DFT results

formula, symmetry, theory, calculated band gap [eV], measured
CCs2I, I-42d, r2SCAN, 3.0, -
α-MnMoO4, -, HSE06, 3.3, -
Cr4GaNaS8, F-43m, HSE06, 2.2, -
LaRhSb, Pnma, r2SCAN, 0.0, "band gap = 0 eV (a metal, no gap)"
RhSbSe, P213, r2SCAN+rVV10, 0.9, -
Li7O9Zr2, Cm, GW (G₀W₀@r2SCAN), 5.7, -
Al2Ge2K3Mn5O18, P1, HSE06, 2.5, -
GeSe, P213, HSE06, 1.6, GeSe (Pnma): band gap = 1.2 eV (optical)
Br2CuS2Se4, P-1, HSE06, 1.3, -
AlSi, P21/m, r2SCAN, 0.0, -
Mg2Se4Si, I-4, HSE06, 3.2, -
O4SSr2W, P-1, r2SCAN, 1.5, -
B3NiTi2, Cmcm, r2SCAN, 0.0, -
Be6C2N2Zn, R-3m, HSE06, 2.6, -
CrFe5Li6Ni3O15, P-1, HSE06, 2.8, -
Lu4O5, C2/m, r2SCAN+rVV10, 1.4, -